Within PET-OMat-S (machine-learned potential), B2 AuZn (10 GPa) is found to have a mean atomic volume of 15 Å³/atom. Measurements on AuZn (Pm-3m) at ambient pressure find a volume of 15.48 Å³/atom (diffraction).
Within BLYP, TiSiC2 (R3m) is found to have an orientationally averaged effective hole mass (harmonic average) of 1.491 m_0.
monoclinic Sn$_2$Ge$_3$SiN$_8$ (#5) (+3.6% isotropic strain within the (001) plane) was studied in GGA-PBE, where its mean atomic volume equals 13 Å³/atom.
rhombohedral gallium telluride (Ga$_2$Te$_3$) (#166) was studied in vdW-DF-C09, where its density of states within about 0.2 eV of the Fermi energy equals 0.335 states/eV per atom.
Within SevenNet-l3i5+D3(BJ) (machine-learned potential), orthorhombic tantalum niobium phosphide (TaNbP$_2$) (#44) (remark: without LO-TO splitting) is found to have a top zone-centre optical mode of 342 1/cm.
NaBiHf2O6 (P4mm) was studied in r²SCAN, where its effective mass of electrons equals 0.96 m_0.
Within HSE06@PBE, TaO2F (P42/mmc) (+3% biaxial strain in the (001) plane) is found to have a theoretical direct gap E$_g$,dir of 4.160 eV. In the lab, unstrained TaO2F (Pm-3m) shows an optical gap of 4.1 eV (powder, diffuse reflectance).
Within MEAM (force field), L12 MnNi3 (Pm-3m) (-1.5% biaxial strain in the (001) plane) is found to have a mean atomic volume of 11 Å³/atom. In experiments on unstrained MnNi3 (Pm-3m), the volume is 11.60 Å³/atom (diffraction).